Simulation summary

Within GGA-PBE, Sn$_2$Cu$_3$Ni$_3$ in Pmm2, no. 25 (+2.4% [001] uniaxial strain) is found to have an atomic volume of 14 Å³ per atom. GaNiPdCu in F-43m, no. 216 was studied in DFT-LDA, where its atomic volume equals 12 Å³ per atom. ZnCaO$_2$ in P3m1, no. 156 was studied in rigid-ion Morse (force field), where its atomic volume equals 15 Å³ per atom. Experimentally, InN (P63mc) has a volume of 15.39 Å³/atom (diffraction). wurtzite InN in P63mc was studied in PBE+D3, where its atomic volume equals 16 Å³ per atom. Experiment gives CuScO2 (R-3m) a volume of 12.75 Å³/atom (diffraction). delafossite copper scandium oxide in R-3m, no. 166 was studied in GGA-PBEsol, where its atomic volume equals 13 Å³ per atom. Within MACE-MPA-0 (machine-learned potential), pyrochlore Bi2Sn2O7 in Fd-3m (+1% uniaxial strain along [001]) is found to have an atomic volume of 14 Å³ per atom. In experiments on unstrained Cs3AlF6 (Fm-3m), the volume is 20.26 Å³/atom (diffraction). Within RPBE, cubic caesium hexafluoroaluminate (+2% [111] uniaxial strain) is found to have an atomic volume of 22 Å³ per atom. Within r²SCAN, Sc$_3$YIn$_4$N$_8$ in P3m1, no. 156 ((11-20) plane strained biaxially by -2%) is found to have an atomic volume of 15 Å³ per atom.